Within DFT-HSE06, TaLi4Sb11O32 [Fmmm] is found to have a cell volume per atom of 11.1 Å^3/atom.

Within DFT-HSE06, PtMo2O8 [P213] is found to have a cell volume per atom of 15.9 Å^3/atom.

Within DFT-r2SCAN, TcSr2LiO6 [I4/m] is found to have a cell volume per atom of 12.0 Å^3/atom.

Within r2SCAN+rVV10, LaSrAsTe [R3m] is found to have a cell volume per atom of 33.1 Å^3/atom.

Within DFT-r2SCAN, Zr(CO3)(OH)2 [P21] is found to have a cell volume per atom of 8.5 Å^3/atom.

Within DFT-r2SCAN, Zn3Ni8MnN3 [Pmma] is found to have a cell volume per atom of 10.5 Å^3/atom.

PtCaGe2Te6 [R-3m] was studied in DFT-r2SCAN, where its cell volume per atom equals 28.0 Å^3/atom.

Ti2ThRbO6 [Pm-3m] was studied in DFT-r2SCAN, where its cell volume per atom equals 12.2 Å^3/atom.

Within DFT-r2SCAN, SmAu2Si2 [I4/mmm] is found to have a cell volume per atom of 18.7 Å^3/atom.

Within r2SCAN+U, Mn8LuSr7Se8O48 [P1] is found to have a cell volume per atom of 12.4 Å^3/atom.

KNaTaNbO6 [P42mc] was studied in DFT-r2SCAN, where its cell volume per atom equals 12.6 Å^3/atom.

Nb2TaB4 [Immm] was studied in DFT-r2SCAN, where its cell volume per atom equals 10.4 Å^3/atom.

Within DFT-r2SCAN, WMn4Sb4 [I4/m] is found to have a cell volume per atom of 21.0 Å^3/atom.

K2CaSnSe4 [I-42m] was studied in r2SCAN+rVV10, where its cell volume per atom equals 28.7 Å^3/atom.

W2HfN4 [Pnnm] was studied in DFT-r2SCAN, where its cell volume per atom equals 11.3 Å^3/atom.

Within DFT-HSE06, BiCuW2O8 [P2/c] is found to have a cell volume per atom of 13.0 Å^3/atom. Measurements on BiCuW2O8 (P1) find a volume of 13.12 Å³/atom (diffraction).

Ta2HS [P4/nmm] was studied in r2SCAN+rVV10, where its cell volume per atom equals 13.0 Å^3/atom.

Within r2SCAN+rVV10, ZrY2C2 [P-3m1] is found to have a cell volume per atom of 18.6 Å^3/atom.

ThCeO4 [P-3m1] was studied in r2SCAN+rVV10, where its cell volume per atom equals 13.8 Å^3/atom.

Fe5O8 [C2/m] was studied in r2SCAN+U, where its cell volume per atom equals 11.0 Å^3/atom.

Ge2TeS [P63mc] was studied in DFT-r2SCAN, where its cell volume per atom equals 25.9 Å^3/atom.

Zn2AgLi3Ge2O8 [P-4] was studied in DFT-r2SCAN, where its cell volume per atom equals 11.6 Å^3/atom.

Within DFT-r2SCAN, CeLaN2 [R-3m] is found to have a cell volume per atom of 17.3 Å^3/atom.

Cs2PrTe2I [P-3m1] was studied in r2SCAN+rVV10, where its cell volume per atom equals 45.3 Å^3/atom.